crystal & symmetry & theory & result & experiment \\
\hline
Li2AtBr & P3m1 & r2SCAN+rVV10 & electron band mass 0.34 m_e & - \\
MgVO2 & R-3m & r2SCAN+U & compression modulus 175 GPa & - \\
ω-FeCu2Al7 & - & r²SCAN & mean atomic volume 14.4 Å^3/atom & volume 14.92 Å³/atom (diffraction) \\
Sc6Ni2Pd & Immm & r²SCAN & spectral width of the indefinite-permittivity range 0.00 eV; mean imaginary part of the interband dielectric function from 800 to 2500 nm 37 & - \\
LiMnPaO5 & C2/c & r2SCAN+U & unsigned on-site spin magnetic moment (Mn, w/ SOC) 2.59 μ_B; net spin magnetic moment including spin–orbit interaction 3.00 μB per formula unit & - \\
ScMg3Au12 & P4/mmm & r²SCAN & N(E_F) 0.34 per eV per atom & - \\
ScPt2Au & I-4m2 & r²SCAN & nearest-neighbour Pt–Au distance 2.81 Å; nearest-neighbour Sc–Pt distance 2.81 Å & - \\
(NO2)OsF6 & Cmmm & r2SCAN+rVV10 & hole effective mass along b 21 m_e & - \\
Ba2Sc2Sb2S & I4/mmm & r2SCAN+rVV10 & site-resolved magnetic moment (Ba) 0.05 μ_B; site-resolved magnetic moment (Sc) 0.19 μ_B & - \\
C22H28N2O4 & P-1 & r2SCAN+rVV10 & occupation n_2p per N atom 3.5; centre of gravity of the occupied N 2p states with respect to the top of the valence band -4.08 eV & - \\
HfV6Ge6 & P6/mmm & r²SCAN & mean imaginary part of the interband dielectric function from 800 to 2500 nm 42 & - \\
SbOF3 & P-1 & r2SCAN+rVV10 & occupation n_2p per F atom 5.5; centre of gravity of the occupied F 2p states with respect to the top of the valence band -2.56 eV & - \\
MgHfZr2C & P4/mmm & r²SCAN & V_zz(Mg) -0.10 ×10²¹ V/m²; η_Q(Mg) 0.00; Mg quadrupolar coupling magnitude 0.466 MHz; position of the highest-frequency peak in the magnesium NQR spectrum 0.140 MHz; V_zz(Hf) -56.1 ×10²¹ V/m²; η_Q(Hf) 0.00 & - \\
Sr5Al5Sn & P-6m2 & r²SCAN & imaginary part of the dielectric constant due to interband transitions at 0.5 eV 21; imaginary part of the dielectric constant due to interband transitions at 0.75 eV 20; imaginary part of the dielectric constant due to interband transitions at 1 eV 25; imaginary part of the dielectric constant due to interband transitions at 1.25 eV 29; imaginary part of the dielectric constant due to interband transitions at 1.5 eV 24; imaginary part of the dielectric constant due to interband transitions at 2 eV 22 & - \\
CoAuS2 & R-3m & r²SCAN & Bader partial charge averaged over Co sites 0.81 e; Bader partial charge averaged over Au sites 0.16 e; Bader partial charge averaged over S sites -0.49 e & - \\
Eu2Rh5B4 & Fmmm & r²SCAN & compression modulus 176 GPa & - \\